| compound | symmetry | case | theory | theoretical band gap [eV] | lab value |
|---|---|---|---|---|---|
| ferroelectric lithium metaniobate (11$\bar{2}$0) surface | R3c | 10.1 Å thick film | GGA-PBEsol | 3.05 | bulk LiNbO3 (R3c): optical gap 3.81 eV (optical absorption) |
| Gd1 In1 O6 Sc2 | P$\bar{3}$m1 | - | B3LYP | 3.77 | - |
| Ge1 Si1 Sn1 (010) surface | Cm | H-terminated 6.3 Å slab | HSEsol | 2.07 | - |
| Al2 Cl3 Ga2 P3 | - | thin film exposing the (100) face, thickness: approx. 10 Å, indexing: ordered cell, substitution: As for outermost P | HSE06@PBE | 2.02 | - |
| NaSi2N3 | Cmc21 | (110) surface, 9.5 Å film | HSE06@PBE | 4.29 | - |
| Ge3 O8 Sn1 | C2 | - | WC | 2.90 | - |
| Al1 N3 Sc2 | Cmcm | - | HSE | 1.43 | - |
| manganese monoantimonide | - | thin film exposing the (10$\bar{1}$0) face, thickness ≈ 10 Å, P substituted for the outermost Sb | GGA-PBEsol | 0.00 | - |
| Ti2SnSi3O12 | P1 | - | r2SCAN+rVV10 | 4.33 | - |
| CdCl2-type anhydrous magnesium chloride | - | - | HSE06@PBE | 6.96 | band gap 9.2 eV |
| rock-salt ScN | Fm-3m | (001) surface, 6.8 Å film | GGA-PBE | 0.18 | bulk ScN (Fm-3m): band gap 0.9 eV |
| Cd1 Cl6 Ge1 | R3 | two-dimensional structure, 1L | PBE+D3(BJ) | 2.61 | - |